Simulation summary

At the vdW-DF-cx level, Ge_Si^{0} (site 4 of 5) in GeSi5N8 (Pm) (relative to the pure elements, supercell of 28 atoms) (remark: doubtful: it includes the strain energy of another functional's geometry) shows a ΔE_f of 2.86 eV.

According to r2SCAN+rVV10, CrB-type nickel monoboride(001) (8.9-Å-thick slab) has a calculated E_gap of 0.00 eV. When bulk NiB (Cmcm) is measured, the band gap is 0 eV (metallic, no gap).

According to PBE+D3(BJ), Be2CdZnTe2Se2 (Cm) has an electron effective mass m* of 0.16 m₀.

At the PBEsol level, Zr4C3N (Pm-3m) shows a volume per atom of 12.5 Å³/atom.

At the LDA level, pyrite-type zinc diselenide(110) (Pa-3) (9.0-Å-thick slab) shows a calculated direct gap E_g,dir of 0.826 eV.

According to vdW-DF-C09, W2MoSi6(001) (C222) (6.6-Å-thick slab) has an electron work function of 4.34 eV.

At the rev-vdW-DF2 level, a (10-10) film of NbN (about 8 Å thick, with Ta for the outermost Nb) shows an electronic density of states near the Fermi level (within about 0.2 eV) of 0.477 states/eV per atom.

According to PBE, Ge_Si (next to 2 Si and 4 Ti) in Ti3WSi8 (C2) (sublattice concentration 1/24) has an electronic density of states near the Fermi level (within about 0.4 eV) of 0.404 states/eV per atom.

At the PBE level, a neutral Al vacancy in Ga2AlP3 (P3m1) (24-atom cell) (remark: doubtful: the moment doesn't fit the electron count, so bands are partly filled on this k-mesh) shows a total spin moment per cell of 0.886 μ_B and a maximum site-projected spin moment of 0.188 μ_B.

According to PBEsol, FeSi-type RhSn(001) (7.7-Å-thick slab) has a calculated E_gap of 0.00 eV.

According to PBE+D3(BJ), Si_Al (site 1 of 3) in GaAl3O6 (R3) (sublattice concentration 1/12) (remark: doubtful: it includes the strain energy of another functional's geometry) has a substitutional energy of 4.08 eV.

At the PW91 level, IrPtSi2(010) (P21/m) (5.3-Å-thick slab) shows an electron work function of 4.70 eV.

According to LDA, InGaS3(100) (C2/m) (8.0-Å-thick slab) (remark: doubtful: it includes the strain energy of another functional's geometry) has a surface energy per unit area of 0.47 J/m².

According to MACE-MPA-0 (machine-learned potential), Nd2AlGaO6 (R-3) has a bulk modulus of 181 GPa.

According to HSEsol, Zn4Se3S (P-43m) has a calculated E_gap of 2.29 eV.

According to LDA, fcc Ir (Fm-3m) has a bulk modulus of 381 GPa. In the lab, it shows a bulk modulus of 383 GPa (fcc, powder, 300 K, diamond-anvil cell x-ray diffraction).